DFT results

crystal & method & volume [Å³ per atom] & lab value \\
\hline
B2 CsI & LDA & 42.5 & volume 47.62 Å³/atom (diffraction) \\